Computed values

Within DFT (PBE), a neutral missing As atom (v_As) (next to 1 Al and 3 Ga) in CuPt-ordered AlAs2Ga (64-atom cell, from the pure elements) (remark: doubtful) is found to have a formation energy of 3.36 eV.

rhombohedral AlGa2InO6 (R3) was studied in HSE06@PBE, where its calculated widest gap near the Fermi level equals 3.948 eV and its calculated gap between filled and empty levels equals 3.948 eV.

A freestanding sheet of 1T-PtSe2 (1 layer) was studied in DFT-LDA, where its calculated band gap equals 1.36 eV. Experiment gives PtSe2 (1T, P-3m1) an optical gap of 0.75 eV (few layers, 2 layers, 300 K, spectroscopic ellipsometry).

Within PBE0@PBE, a freestanding sheet of monoclinic Bi3SbTe6 (Cm) (1 layer) is found to have a calculated band gap of 1.96 eV.

Within DFT-LDA, monoclinic CoCuTi2 (P21/m) is found to have a formation energy of -0.19 eV/atom.

Within DFT (PBE), a neutral O interstitial defect (O_i) in trigonal AlIn5N6 (P3m1) (36-atom cell, from the pure elements) is found to have a formation energy of -0.81 eV.

Within DFT (PBE), IrCoNiCu (Pmm2) is found to have a lattice constant a of 2.622 Å, a lattice constant b of 3.603 Å, a lattice constant c of 5.148 Å, a density of 12.75 g/cm³, a mean distance to the nearest neighbour of 2.546 Å and a shortest distance between two atoms of 2.544 Å.

Within DFT (PBEsol), a (001) slab of monoclinic Al4Co3 (C2/m) (4.5 Å film) is found to have a surface energy of 1.87 J/m2.

Al substituting for Ge (site 2 of 4) in Ge4STeSe2 (Pm) (1 in 16) was studied in rVV10, where its calculated widest gap near the Fermi level equals 0.445 eV and its calculated gap between filled and empty levels equals 0.000 eV.

Within SCAN, trigonal Al2H8Mg (P-3m1) (remark: doubtful: it includes the strain energy of another functional's geometry) is found to have a formation energy of -0.09 eV/atom. As measured, it has a formation enthalpy of -70.6 kJ/mol (at 298.15 K).

A (100) slab of orthorhombic TaW2 (Fmmm) (4.8 Å film) was studied in DFT (PBE) (remark: doubtful: the cells may differ in a second way, such as a distortion that only some of them made, so their differences needn't come from the stated change), where its density of states within about 0.2 eV of the Fermi level equals 1.405 states/eV per atom.

Within DFT (PBEsol), a (0001) film of Pt2Ni (about 13 Å thick ({111} on the underlying cubic axes), with Rh for the outermost Pt) is found to have a density of states within about 0.2 eV of the Fermi level of 1.413 states/eV per atom, a spin polarisation near the Fermi level of -27.99 % and a largest spin moment on one atom of 0.921 μB.

rhombohedral Bi2SiZn (R3m) was studied in PET-MAD-S 1.6 (machine-learned potential), where its shear modulus (Hill average) equals 19.71 GPa, its Young's modulus (Hill average) equals 51.17 GPa, its elastic constant C11 equals 74.98 GPa, its elastic constant C12 equals 36.41 GPa, its elastic constant C13 equals 22.33 GPa and its elastic constant C33 equals 70.45 GPa.

Within DFT (PBE), a (100) slab of orthorhombic INi2P (Pmn21) (7.0 Å film) is found to have a mean distance to the nearest neighbour of 2.258 Å, a distance between the film's outermost nuclei of 5.718 Å and a shortest distance between two atoms of 2.133 Å.

Within DFT (PBEsol), tetragonal Ge2W (I4/mmm) is found to have a density of states within about 0.4 eV of the Fermi level of 0.272 states/eV per atom.

MgCdZnTe3 (P63mc) was studied in DFT (PBEsol), where its formation energy equals -0.51 eV/atom.

An In atom occupying a Cd lattice site (In_Cd) in rhombohedral CdPbSSe (R3m) (1 in 7) was studied in DFT (PBE), where its calculated widest gap near the Fermi level equals 0.277 eV and its calculated gap between filled and empty levels equals 0.000 eV.

Within DFT (PBEsol), a (100) slab of orthorhombic AlAs2Ga2Sb (Imm2) (6.2 Å film) is found to have a surface energy of 0.70 J/m2.

A sheet of YbGePI (R3m) (2 layers) was studied in rev-vdW-DF2, where its mean distance to the nearest neighbour equals 2.766 Å, its height between the outermost atoms equals 12.98 Å and its mean spacing of the layers equals 8.011 Å.

Within PET-OMat-S (machine-learned potential), a neutral missing Zr atom (v_Zr) in rhombohedral Hf3N5Zr2 (R-3m) (30-atom cell, from the pure elements) is found to have a formation energy of 2.47 eV.

A neutral missing S atom (Va_S) (site 1 of 2) in hexagonal SSeV (P-6m2) (36-atom cell, from the pure elements) was studied in r2SCAN+rVV10 (remark: doubtful: it includes the strain energy of another functional's geometry), where its formation energy equals 2.15 eV.

Within DFT (PBE), a neutral Bi-on-Sb antisite defect (Bi_Sb) (site 1 of 3) in a sheet of BiSb3Se6 (20-atom cell) is found to have an electron affinity of 4.83 eV.

An In atom occupying a W lattice site (In_W) (site 2 of 2) in hexagonal NW (P63/mmc) (1 in 16) was studied in SevenNet-0 (machine-learned potential), where its substitution energy equals 1.76 eV.

A freestanding sheet of Ga4In4S3SeTe4 was studied in DFT (PBE) (remark: doubtful), where its ionization potential equals 5.41 eV.

A Cd atom occupying a Ga lattice site (Cd_Ga) in tetragonal AsGaPd5 (P4/mmm) (1 in 4) was studied in DFT (PBE), where its density of states within about 0.4 eV of the Fermi level equals 0.211 states/eV per atom.

A neutral H interstitial defect (H_i) in orthorhombic GeHfO4 (Cmmm) (24-atom cell) was studied in DFT (PBE), where its calculated widest gap near the Fermi level equals 1.726 eV and its calculated gap between filled and empty levels equals 0.000 eV.

A (11-20) slab of hexagonal Li5Mg (P-6m2) (6.1 Å film) was studied in DFT (PBEsol), where its mean distance to the nearest neighbour equals 2.962 Å, its distance between the film's outermost nuclei equals 4.928 Å and its shortest distance between two atoms equals 2.900 Å.

Cd substituting for Ga (site 2 of 4) in Ga2AlN2P (Cm) (1 in 8) was studied in DFT (PBE), where its substitution energy equals 1.11 eV.

Within DFT-LDA, a neutral missing S atom (v_S) (next to 3 Mo) in hexagonal MoS4Ti (P-6m2) (24-atom cell, from the pure elements) (remark: doubtful: it includes the strain energy of another functional's geometry) is found to have a formation energy of 3.97 eV.

Within DFT (PBE), trigonal AlC2V (P3m1) (remark: without LO-TO splitting) is found to have a highest zone-center phonon of 775 cm-1.

triclinic Mo3O12W (P1) was studied in DFT (PBEsol), where its volume equals 13.4 Å³/atom.

A neutral Hf vacancy in rock-salt HfC (Fm-3m) (32-atom cell) was studied in DFT (PBE), where its density of states within about 0.4 eV of the Fermi level equals 0.252 states/eV per atom.